Calculated properties

compound, space group, system, functional, remark, result, experiment
YPdHgGe₂, #22, -, HSE06 hybrid DFT, -, volume 19.7 Å³ per atom, -
ordered BaTeSe₀.₅S₀.₅, #1, -, r2SCAN meta-GGA, "doubtful: the k-mesh, or the interpolation on it, may be too coarse", mean distance to the nearest neighbour 2.835 Å; mean distance from Se to its nearest neighbour 2.684 Å; mean distance from Te to its nearest neighbour 2.575 Å, -
LaRuGe₃, #107, -, DFT (PBEsol), -, resistivity from phonons at 300 K (in the basal plane) 30.98 μΩ cm; resistivity from phonons at 300 K (along c) 18.18 μΩ cm; electron-phonon coupling constant λ 0.339; electrons' mean free path at 300 K 7.802 nm, -
Li₂O, #225, uniaxial strain ε = +4.5% along [001], HSE06 hybrid DFT, without LO-TO splitting, highest zone-center phonon 543 cm⁻¹, "unstrained Li2O (antifluorite, Fm-3m): highest zone-centre phonon = 520 cm⁻¹ (powder, Raman spectroscopy)"